Calculated properties

With PBEsol, we obtain for TiHfSr2O6 (space group No. 123) (P = 6 GPa) an atomic volume of 12.4 Å³/atom. Calculations on ordered Sn0.5Ge0.5 (space group No. 156) (biaxially strained by +2.4% in the (0001) plane) with PBEsol yield a unit cell dimension a of 4.412 angstrom, a lattice constant c of 14.05 angstrom, a density ρ of 5.366 g/cm3, a mean nearest-neighbour (NN) spacing of 2.631 angstrom, a shortest Sn nearest-neighbour distance of 2.652 angstrom and a distance from Sn to its farthest first-shell neighbor of 2.811 angstrom. Calculations on TaNbV2O10 (space group P4) with HSEsol yield a calculated E_g^dir of 3.083 eV. With SevenNet-0 (machine-learned potential), we obtain for zirconium dioxide (space group No. 137) an atomic volume of 11.8 Å³/atom. Measurements on it find a volume of 11.13 Å³/atom (diffraction). Calculations on wurtzite magnesium telluride (biaxially strained by -1.2% in the (0001) plane) with SevenNet-0+D3(BJ) (machine-learned potential) yield an atomic volume of 32.6 Å³/atom. Experiment gives unstrained MgTe (P63mc) a volume of 33.00 Å³/atom (diffraction). Calculations on a two-dimensional crystal of FeNiPBr (+0.8% in-plane uniaxial strain perpendicular to the shortest lattice vector) with PBEsol yield a lowest optical-branch frequency at the BZ center (negative for an imaginary mode) of 89.44 cm-1. With PBEsol, we obtain for MgSnZn2O4 (space group Pm) a mean bond length between the Sn site and its 4 nearest neighbours of 2.198 angstrom. Calculations on a two-dimensional crystal of ordered Sn0.5Ge0.5Se (+3.6% in-plane biaxial strain) with HSEsol yield a calculated E_g^dir of 1.826 eV. Calculations on ordered Ge0.25Si0.75 (space group No. 12) (under uniaxial strain of +0.75% in the [100] direction) with PBE yield an energy relative to the unstrained structure of 0.588 meV atom⁻¹ and a uniaxial stress σ (positive in tension) of 1.191 GPa. With r2SCAN, we obtain for AgIn (space group Pm) (-1.6% biaxial strain in the (001) plane) a distance from In to its farthest first-shell neighbor of 4.069 angstrom and a strain component in the direction normal to (001) of 2.205 %. With PBEsol, we obtain for In8SeS4Te3 (space group No. 35) (under uniaxial strain of +0.75% in the [001] direction) a distance from In to its farthest first-shell neighbor of 4.257 angstrom and a mean transverse normal strain of -0.123 %. Calculations on RbAgF3 (space group Pm-3m) (started as Cmmm) with SevenNet-0 (machine-learned potential) yield a polycrystalline shear modulus in the Voigt-Reuss-Hill approximation of 12.65 GPa, a polycrystalline Young's modulus (Hill) of 34.48 GPa, an elastic constant C11 of 69.11 GPa, an elastic constant C12 of 28.13 GPa, an elastic constant C44 of 9.07 GPa and a relative energy vs. the Pm-3m polymorph of 0.00 meV atom⁻¹. With PBE, we obtain for ordered Ga0.5Al0.5N (space group No. 160) (biaxially strained by +2% in the (0001) plane) a calculated E_g^dir of 2.307 eV. With HSE06@PBE, we obtain for cesium calcium hydride (space group No. 221) (biaxially strained by -1% in the (111) plane) a calculated E_g^dir of 4.179 eV. With PBE, we obtain for Fe3Mn5Lu4 (space group No. 194) a maximum local spin moment of 1.830 μB. Calculations on ZnMgGe2O6 (space group No. 146) with SevenNet-0 (machine-learned potential) yield a lowest optical-branch frequency at the BZ center (negative for an imaginary mode) of 120.5 cm-1.